First-principles data

CuGe2SnO5 (No. 156), (0001) biaxial strain, ε∥ = +1.5%, ε⊥ = 0 by LDA => magnetic moment 0.04 μB/atom
Ca2VOsO6 (P21/c) by r²SCAN => largest spin moment on one atom 1.840 μB
Tl6SiGeF14 (No. 65) by LAK (remark: doubtful) => hole mass (harmonic mean over directions) 1.240 m_e
silica (No. 92), P = 6 GPa by BKS (force field) => volume 11.4 Å³/atom [experimental value: SiO2 (P3121) at ambient pressure: volume 12.58 Å³/atom (diffraction)]
GePdNi2Si4 (No. 6), at the lattice parameters of PtPdNi2Si4 by RPBE => calculated band gap 0.00 eV
SrPbSn2O6 (No. 121) by GGA-PBE => calculated band gap 1.36 eV
RuCoPtAg (No. 47), P = 4.5 GPa by GGA-PBEsol => density of states within about 0.2 eV of the Fermi level 1.513 states/eV per atom, mean Fermi velocity 2.594 10⁵ m/s, spin polarisation near the Fermi level -22.04 %, largest spin moment on one atom 1.605 μB
GeSi4C4Sn (P3m1), -1% biaxial strain in the (10-10) plane by MACE-MPA-0 (machine-learned potential) => energy relative to the unstrained cell 1.939 meV/atom, mean in-plane stress, positive in tension -2.375 GPa
CdHg3Se4 (P-43m), -1% biaxial strain in the (001) plane by Stillinger-Weber (force field) => volume 27.8 Å³/atom
NiAg7 (No. 65) by LDA => density of states within about 0.2 eV of the Fermi level 0.350 states/eV per atom
Ge2Sc2Te5 (No. 156) by optB88-vdW (remark: doubtful: it includes the strain energy of another functional's geometry) => energy relative to the P-3m1 order with 29% unlike pairs 2.089 meV/atom
Ti7NiSi8 (No. 8), under biaxial strain of +0.8% in the (100) plane by GGA-PBE => density of states within about 0.4 eV of the Fermi level 0.541 states/eV per atom, energy relative to the unstrained cell 1.442 meV/atom, mean in-plane stress, positive in tension 1.970 GPa
MgSnS2 (No. 99) by HSE06@PBE => calculated smallest direct gap 1.806 eV
CuTe2I (No. 14), applied [001]–[010] shear of +6.75% by r2SCAN+D3(BJ) => mean distance to the nearest neighbour 2.555 Å, shortest distance from Cu to its first shell of neighbours 2.533 Å, longest distance from Cu to its first shell of neighbours 2.654 Å
Sc2GaN3 (No. 71) by r²SCAN => volume 10.9 Å³/atom
spinel magnesium gallate (No. 227), under biaxial strain of -1% in the (001) plane by GGA-PBE (remark: doubtful) => hole mass (harmonic mean over directions) 1.470 m_e
rocksalt indium nitride (No. 225), at the lattice parameters of HfN by WC => Poisson's ratio (Hill average) 0.276, longitudinal speed of sound in a polycrystal 7.124 km/s, transverse speed of sound in a polycrystal 3.961 km/s, elastic Debye temperature 583.0 K [experimental value: unstrained InN (P63mc): Debye temperature 660 K (calorimetric, fit over narrow temperature range, heat capacity Debye fit)]
Ga4Al3N3As4 (No. 160) by PET-MAD-S 1.6 (machine-learned potential) => shear modulus (Hill average) 46.31 GPa, Young's modulus (Hill average) 119.3 GPa, elastic constant C11 145.1 GPa, elastic constant C12 59.31 GPa, elastic constant C13 57.43 GPa, elastic constant C33 215.8 GPa
MnP-type NiSi (Pnma), +2.4% uniaxial strain along [001] by GGA-PBEsol => density of states within about 0.2 eV of the Fermi level 0.310 states/eV per atom
beta-FeB (Pnma), -1% biaxial strain in the (001) plane by GGA-PBE => lattice constant a 5.389 Å, lattice constant b 2.918 Å, lattice constant c 4.037 Å, density 6.974 g/cm³, mean distance to the nearest neighbour 1.957 Å, shortest distance from B to its first shell of neighbours 1.784 Å [experimental value: FeB (Pnma): a = 5.51, b = 2.95, c = 4.06 Å (powder, room-temperature XRD, on the paper's own axes); unstrained FeB (Pnma): density 6.71 g/cm³ (X-ray density)]
Ga2AlPAs2 (No. 156) by HSE => calculated smallest direct gap 1.614 eV
ordered Hf0.5Zr0.5N (No. 12), ε_[100] = +2%, uniaxial by optB88-vdW => density of states within about 0.4 eV of the Fermi level 0.317 states/eV per atom
RuCo3Si4 (No. 146), under biaxial strain of +1.5% in the (10-10) plane by MACE-MPA-0 (machine-learned potential) => volume 11.6 Å³/atom
Cd2HgS3 (No. 156) by Stillinger-Weber (force field) => volume 24.9 Å³/atom